Computed values

As measured, NiYSi3 (Cmmm) has a Debye temperature of 466 K (orthorhombic Cmmm, single crystal, calorimetric, thermal relaxation calorimetry). With r2SCAN+D4, we obtain for NiYSi₃ (space group #65) a longitudinal speed of sound of 7.36 km/s, a transverse speed of sound of 4.47 km/s and a Debye temperature of 581 K. When RuSb2 (Pnnm) is measured, the Debye temperature is 359 K (single crystal, calorimetric, specific heat). With LAK, we obtain for marcasite-type RuSb₂ a longitudinal speed of sound of 4.96 km/s, a transverse speed of sound of 3.03 km/s and a Debye temperature of 349 K. In experiments on Mn2SiO4 (Pnma), the longitudinal speed of sound is 6.99 km/s (300 K, isotropic average, from elastic constants), the transverse speed of sound is 3.636 km/s (olivine, single crystal, 298 K, Hill average of single-crystal constants, resonance) and the Debye temperature is 533 K (single crystal, from elastic constants, mean sound speed from measured single-crystal elastic constants). With vdW-DF-cx, we obtain for α-Mn₂SiO₄ a longitudinal speed of sound of 6.57 km/s, a transverse speed of sound of 3.23 km/s and a Debye temperature of 477 K. In the lab, Os2CsO6 (Fd-3m) shows a Debye temperature of 232 K (β-pyrochlore). Calculations on beta-pyrochlore Os₂CsO₆ with LDA yield a longitudinal speed of sound of 5.89 km/s, a transverse speed of sound of 3.40 km/s and a Debye temperature of 464 K. Calculations on Fe₂LuO₄ (space group #166) with PBE yield a longitudinal speed of sound of 5.74 km/s, a transverse speed of sound of 2.84 km/s and a Debye temperature of 411 K. When SnO2 (P42/mnm) is measured, the longitudinal speed of sound is 7.05 km/s, the transverse speed of sound is 3.818 km/s (rutile, 298 K, Hill average from single-crystal constants, ultrasonic pulse) and the Debye temperature is 555 K (single crystal, from elastic constants, from ultrasonic elastic constants). With rVV10, we obtain for tetragonal rutile SnO₂ a longitudinal speed of sound of 6.52 km/s, a transverse speed of sound of 3.50 km/s and a Debye temperature of 485 K. When GaTlTe2 (I4/mcm) is measured, the Debye temperature is 155 K (TlSe type). Calculations on GaTlTe₂ (space group #140) with AM05 yield a longitudinal speed of sound of 2.42 km/s, a transverse speed of sound of 1.40 km/s and a Debye temperature of 146 K. With LDA, we obtain for SnMn₃ (space group #194) a longitudinal speed of sound of 5.42 km/s, a transverse speed of sound of 2.57 km/s and a Debye temperature of 360 K. In experiments on IrSb3 (Im-3), the longitudinal speed of sound is 4675 m/s, or 4.675 km/s (skutterudite, 298 K, ultrasonic), the transverse speed of sound is 2717 m/s (skutterudite, 298 K, ultrasonic) and the Debye temperature is 303 K (skutterudite). With optB88-vdW, we obtain for IrSb₃ (space group #204) a longitudinal speed of sound of 4.42 km/s, a transverse speed of sound of 2.57 km/s and a Debye temperature of 285 K. In the lab, ZnTe (F-43m) shows a longitudinal speed of sound of 3.8 km/s (298 K) and a Debye temperature of 225 K (from low-temperature elastic constants, on a single crystal). Calculations on ZnTe (space group F-43m) with r2SCAN+D4 yield a longitudinal speed of sound of 3.88 km/s, a transverse speed of sound of 2.12 km/s and a Debye temperature of 229 K. Experiment gives Nb (Im-3m) a longitudinal speed of sound of 5100 m/s (bcc, 293 K), a transverse speed of sound of 2100 m/s, or 2.1 km/s (bcc) and a Debye temperature of 275 K (bcc, 298 K). With AM05, we obtain for body-centered cubic Nb a longitudinal speed of sound of 5.04 km/s, a transverse speed of sound of 1.88 km/s and a Debye temperature of 238 K. In the lab, KCl (Fm-3m) shows a longitudinal speed of sound of 3.93 km/s (from the elastic moduli and density), a transverse speed of sound of 2.18 km/s (sylvite, isotropic polycrystal average) and a Debye temperature of 230 K (sylvite). Calculations on rock-salt KCl with vdW-DF3-opt2 yield a longitudinal speed of sound of 4.13 km/s, a transverse speed of sound of 2.30 km/s and a Debye temperature of 234 K. In the lab, Ti2O3 (R-3c) shows a longitudinal speed of sound of 8.535 km/s (α-Al2O3 type, 296 K, Hill average of single-crystal constants, ultrasonic pulse), a transverse speed of sound of 4.529 km/s (α-Al2O3 type, 300 K, Hill average of single-crystal constants, ultrasonic pulse) and a Debye temperature of 674 K (calorimetric, specific heat). Calculations on α-Ti₂O₃ with r2SCAN yield a longitudinal speed of sound of 8.82 km/s, a transverse speed of sound of 4.57 km/s and a Debye temperature of 699 K. Experiment gives Pt (Fm-3m) a longitudinal speed of sound of 3.96 km/s (298 K), a transverse speed of sound of 1681 m/s (polycrystal, 293 K) and a Debye temperature of 240 K (fcc). With vdW-DF-cx, we obtain for face-centered cubic Pt a longitudinal speed of sound of 4.12 km/s, a transverse speed of sound of 1.69 km/s and a Debye temperature of 229 K. As measured, Ca (Fm-3m) has a longitudinal speed of sound of 4180 m/s (fcc (A1), 348 K), a transverse speed of sound of 2.49 km/s and a Debye temperature of 230 K (fcc, low-temperature value). With r2SCAN, we obtain for fcc Ca (space group Fm-3m) a longitudinal speed of sound of 4.39 km/s, a transverse speed of sound of 2.41 km/s and a Debye temperature of 219 K. In experiments on Pd2LaAs2 (I4/mmm), the Debye temperature is 261 K (calorimetric, low-temperature specific heat). Calculations on ThCr2Si2-type Pd₂LaAs₂ with SCAN yield a longitudinal speed of sound of 4.42 km/s, a transverse speed of sound of 2.16 km/s and a Debye temperature of 268 K. In the lab, FeSe2 (Pnnm) shows a Debye temperature of 366 K (calorimetric, near 0 K, from T^3 law). Calculations on marcasite-type FeSe2 (space group Pnnm) with PBE yield a longitudinal speed of sound of 5.85 km/s, a transverse speed of sound of 3.61 km/s and a Debye temperature of 462 K. Measurements on GaP (F-43m) find a longitudinal speed of sound of 6.32 km/s (298 K), a transverse speed of sound of 3.75 km/s and a Debye temperature of 444 K (from the low-temperature elastic constants, on a single crystal). Calculations on zinc-blende GaP with PBE yield a longitudinal speed of sound of 6.02 km/s, a transverse speed of sound of 3.58 km/s and a Debye temperature of 426 K. Measurements on IrCr3 (Pm-3n) find a Debye temperature of 449 K (calorimetric, specific heat). With optB88-vdW, we obtain for A15 IrCr₃ a longitudinal speed of sound of 5.55 km/s, a transverse speed of sound of 2.94 km/s and a Debye temperature of 418 K. Measurements on I (Cmce) find a Debye temperature of 105 K (calorimetric, fit at T near theta/2). Calculations on orthorhombic I (space group Cmce) with vdW-DF-cx yield a longitudinal speed of sound of 2.36 km/s, a transverse speed of sound of 1.43 km/s and a Debye temperature of 124 K. With PBE+D3, we obtain for Ni₁₂Yb₂P₇ (space group #174) a longitudinal speed of sound of 5.78 km/s, a transverse speed of sound of 2.95 km/s and a Debye temperature of 430 K. When TaKO3 (Pm-3m) is measured, the Debye temperature is 311 K (single crystal). With revPBE, we obtain for TaKO₃ (space group #221) a longitudinal speed of sound of 7.09 km/s, a transverse speed of sound of 4.21 km/s and a Debye temperature of 583 K. Calculations on CrP4 (space group C2/c) with SCAN yield a longitudinal speed of sound of 7.92 km/s, a transverse speed of sound of 4.84 km/s and a Debye temperature of 622 K. As measured, Ti2GeC (P63/mmc) has a Debye temperature of 728 K (211 MAX phase, from elastic constants). Calculations on MAX-phase Ti₂GeC with optB86b-vdW yield a longitudinal speed of sound of 7.40 km/s, a transverse speed of sound of 4.42 km/s and a Debye temperature of 615 K. As measured, FeSi (P213) has a Debye temperature of 494 K (epsilon, from Mössbauer f-factor, 300-850 K, Mössbauer spectroscopy). With RPBE, we obtain for epsilon-FeSi a longitudinal speed of sound of 7.92 km/s, a transverse speed of sound of 4.69 km/s and a Debye temperature of 690 K. Experiment gives Lu (P63/mmc) a longitudinal speed of sound of 2.765 km/s (293 K), a transverse speed of sound of 1.574 km/s (293 K) and a Debye temperature of 166 K (298 K). With vdW-DF-cx, we obtain for hexagonal close-packed Lu a longitudinal speed of sound of 3.04 km/s, a transverse speed of sound of 1.83 km/s and a Debye temperature of 200 K. Experimentally, Al5Y3O12 (Ia-3d) has a longitudinal speed of sound of 8.6 km/s (Voigt-Reuss-Hill average of measured elastic constants), a transverse speed of sound of 4.95 km/s (Voigt-Reuss-Hill average of measured elastic constants) and a Debye temperature of 754 K (cubic, single crystal). Calculations on Al₅Y₃O₁₂ garnet with PBE+D3 yield a longitudinal speed of sound of 8.37 km/s, a transverse speed of sound of 4.83 km/s and a Debye temperature of 721 K. In experiments on Ti2LiO4 (Fd-3m), the Debye temperature is 685 K (spinel, 10 K, calorimetric, specific heat T^3 term). With RPBE, we obtain for spinel Ti₂LiO₄ (space group #227) a longitudinal speed of sound of 7.71 km/s, a transverse speed of sound of 4.32 km/s and a Debye temperature of 639 K. In experiments on CsBr (Pm-3m), the longitudinal speed of sound is 2.478 km/s (CsCl type, single crystal, 298 K, Hill average of single-crystal constants, ultrasonic pulse), the transverse speed of sound is 1.413 km/s (CsCl type, single crystal, 286 K, Hill average of single-crystal constants, ultrasonic pulse) and the Debye temperature is 145 K (single crystal, calorimetric, specific heat at 1.7-20 K). Calculations on CsCl-type CsBr (space group #221) with r2SCAN yield a longitudinal speed of sound of 2.52 km/s, a transverse speed of sound of 1.45 km/s and a Debye temperature of 140 K. As measured, Bi (R-3m) has a longitudinal speed of sound of 2.2 km/s (polycrystal), a transverse speed of sound of 1.1 km/s (polycrystal, 293 K) and a Debye temperature of 119 K (rhombohedral). Calculations on rhombohedral Bi with r2SCAN+D3 yield a longitudinal speed of sound of 2.40 km/s, a transverse speed of sound of 1.31 km/s and a Debye temperature of 126 K. With LDA, we obtain for LiYF4 (space group I41/a) a longitudinal speed of sound of 5.79 km/s, a transverse speed of sound of 2.82 km/s and a Debye temperature of 417 K. Experimentally, PtFe (L1_0, P4/mmm) has a Debye temperature of 340 K (correlated Debye model). Calculations on L10 PtFe with optB86b-vdW yield a longitudinal speed of sound of 4.83 km/s, a transverse speed of sound of 2.62 km/s and a Debye temperature of 362 K.